r2SCAN meta-GGA gives Si_Ga in FeNiGa2 [P4/mmm] (on 1 of 16 sublattice sites) an electronic density of states near the Fermi level (within about 0.4 eV) of 0.478 states/eV per atom. rev-vdW-DF2 predicts that a slab model of the (0001) surface of Mg4PdAu2 (approximately 15 Å thick, indexed in the ordered unit cell, with Al on the outermost Mg sites) has an electronic density of states near the Fermi level (within about 0.2 eV) of 0.311 states/eV per atom. GGA-PBEsol predicts that BaCa3Zn2N2Sb2 [Pm] has a volume per atom of 23 Å³ per atom. HSE06 hybrid DFT predicts that Fe2CoPtB2(110) [Fmm2] (5.5 Å thick layer) has a net magnetization of 1.2 μ_B/atom. optPBE-vdW predicts that Fe3GaSi2 [P6/mmm] has a net magnetization of 0.7 μ_B/atom. GGA-PBEsol predicts that RuRh2Pt6(010) [C2/m] (5.8 Å thick layer) has an electronic density of states near the Fermi level (within about 0.2 eV) of 1.746 states/eV per atom. HSE06 hybrid DFT predicts that Ag_Ni in TiNiAl5 [P4/mmm] (on 1 of 4 sublattice sites) has a substitution energy of 2.7 eV. r2SCAN meta-GGA predicts that In3P2As [Pmm2] has a ΔHf of -0.4 eV atom⁻¹. r2SCAN meta-GGA predicts that Cu_P⁰ (4-fold site) in La3Cu4P4O2 [I4/mmm] (26-atom supercell, referenced to the pure elements) has a formation energy of 2.0 eV. HLE17 gives V_Y⁰ (site 2 of 2) in Y2ScInN4 [C2/m] (32-atom supercell) a total spin magnetic moment of the cell of 3.003 μB and a max. atomic spin moment ms of 0.455 μB. GGA-PBEsol predicts that rutile GeO2(100) [P42/mnm] (6.6 Å thick layer) has a calculated minimum direct energy gap of 2.437 eV. As measured, bulk GeO2 (rutile, P42/mnm) has a band gap of 4.68 eV (10 K, optical absorption). vdW-DF-cx predicts that a neutral Zn vacancy in LaAg2Zn [R-3m] (32-atom cell, from the pure elements) (remark: doubtful: it includes the strain energy of another functional's geometry) has a formation energy of 1.4 eV. GGA-PBEsol predicts that Nb2Pd(101) [I4/mcm] (7.9 Å thick layer) has a surface energy per unit area of 2.4 J m⁻². DFT-LDA gives Hf3Si [Pm-3m] an electronic density of states near the Fermi level (within about 0.2 eV) of 0.928 states/eV per atom and an average band velocity magnitude at EF of 3.669 10⁵ m/s. HSE06+D3 predicts that a sheet of CdZn2Se3 [P21/m] (1 layer) has an energy of cleavage of 0.3 J m⁻². SevenNet-l3i5 (machine-learned potential) predicts that Sn_Pd in δ-Pd2Al3 (on 1 of 18 sublattice sites) has a substitution energy of 2.8 eV.